Calculated properties

[DFT (PBEsol)] CoNi4Al5 [P4/mmm], +0.5% uniaxial strain along [100]: lattice constant c = 14.36 Å, density = 6.108 g/cm³, mean distance to the nearest neighbour = 2.471 Å, shortest distance from Al to its first shell of neighbours = 2.460 Å, longest distance from Al to its first shell of neighbours = 2.480 Å, mean transverse strain = -0.176 %
[PBE+D3(BJ)] CdI2-type titanium(IV) telluride: density = 6.677 g/cm³, mean distance to the nearest neighbour = 2.748 Å, lattice constant a = 3.695 Å, lattice constant c = 6.374 Å, mean distance from the Ti site to its 6 nearest neighbours = 2.748 Å [measured: density = 6.34 g/cm³ (hexagonal), a = 3.777, c = 6.498 Å (diffraction structure refinement)]
[SevenNet-l3i5 (machine-learned potential)] SrBaNBr [R3m] (remark: without LO-TO splitting): top optical phonon = 325 cm⁻¹
[r2SCAN meta-GGA] wurtzite gallium(III) phosphide, -0.8% uniaxial strain along [0001]: volume = 20.4 Å³ per atom [measured: unstrained GaP (F-43m): volume = 20.24 Å³/atom (diffraction)]
[DFT (PBEsol)] ordered Cd0.5Zn0.5S0.5Se0.5 [P3m1], -3% biaxial strain in the (0001) plane: energy relative to the unstrained cell = 14.46 meV/atom, mean in-plane stress, positive in tension = -3.218 GPa
[DFT (PBEsol)] beta-quartz silicon dioxide (remark: doubtful): hole mass (harmonic mean over directions) = 2.970 m_e
[GFN1-xTB (tight binding)] Ge6O [P-31m], at 5 GPa (remark: doubtful: this method may have relaxed the cell to another structure than the given one): volume = 17.5 Å³ per atom
[rev-vdW-DF2] MoZrSe3Te [P3m1]: volume = 23.6 Å³ per atom
[PET-OMAD-S (machine-learned potential)] Ca3AsPO8 [R3m], +2% uniaxial strain along [11-20]: energy relative to the unstrained cell = 0.977 meV/atom, uniaxial stress, positive in tension = 1.736 GPa
[DFT (PBEsol)] Sn3TiO8 [I-42m] (remark: doubtful): static permittivity = 122.5
[rev-vdW-DF2] SnSi2CGe2 [P3m1] (remark: doubtful: it includes the strain energy of another functional's geometry): energy of formation = 0.56 eV per atom
[revTPSS] MoAlN2 [P-3m1]: density of states within about 0.2 eV of the Fermi level = 0.286 states/eV per atom, mean Fermi velocity = 6.342 10⁵ m/s